PBE0 predicts that AsIn₂Sb [P4̄m2] (at 4 GPa) (remark: doubtful: the run may have ended in a false, metastable or unconverged electronic or spin state) has a theoretical Eg of 0.0 eV. When InAs0.50Sb0.50 (alloy, zinc blende, F-43m) is measured, the band gap is 0.11 eV (film, 5 K, magneto-infrared transmission). PET-MAD-S 1.6 (machine-learned potential) gives Cs2RbAgF6 [Fm-3m] a ΔEf of -2.3 eV atom⁻¹. GGA-PBE predicts that AlCuSSe [R3m] (biaxial ε∥ = -2.25%, (112̄0) plane) has a strain energy of 5.213 meV/atom and a ⟨σ∥⟩ (tension positive) of -1.913 GPa. GGA-PBEsol predicts that Al₃As₄B [P4̄3m] has a ΔEf of -0.2 eV atom⁻¹. RPBE gives AsBrZn₂ [P3m1] (biaxial ε∥ = +1.5%, (112̄0) plane) a theoretical Eg of 0.0 eV. SevenNet-l3i5 (machine-learned potential) gives CSi₆Sn [P4̄2m] (remark: without LO-TO splitting) a highest optical phonon frequency at Γ of 560 cm⁻¹. GGA-PBEsol gives F₆MgRb₂Zn [P4/mmm] (ε_biax = +1.5% in the (001) plane, all other strains zero) a CBM effective mass of 0.52 m_e. rev-vdW-DF2 predicts that GeF2 [P212121] (-4.5% biaxial strain in the (100) plane, other dimensions held) has a strain energy of 12.49 meV/atom and a ⟨σ∥⟩ (tension positive) of -3.161 GPa. r2SCAN+D3(BJ) gives Ga₄SSe₃ [P3m1] (biaxial ε∥ = -3%, (0001) plane) an atomic volume of 23 Å³ per atom. GGA-PBEsol gives AlGaO₃ [I4/mcm] (at 16 GPa) a lattice parameter a of 5.056 angstrom, a cell parameter along the c axis of 6.765 angstrom, a D_calc of 5.557 g/cm³, a mean NN distance of 1.844 angstrom and an average of the 8 shortest interatomic distances from the Ga site of 2.293 angstrom. GGA-PBEsol gives CTiV [P3m1] a D_calc of 5.304 g/cm³, a mean NN distance of 2.043 angstrom, a lattice parameter a of 2.931 angstrom, a cell parameter along the c axis of 4.662 angstrom and an average of the 3 shortest interatomic distances from the V site of 2.014 angstrom. GGA-PBE predicts that Co₃Mn₃Pt₂ [P4mm] (biaxial ε∥ = -1%, (001) plane) (remark: not the ground state) has an atomic volume of 13 Å³ per atom.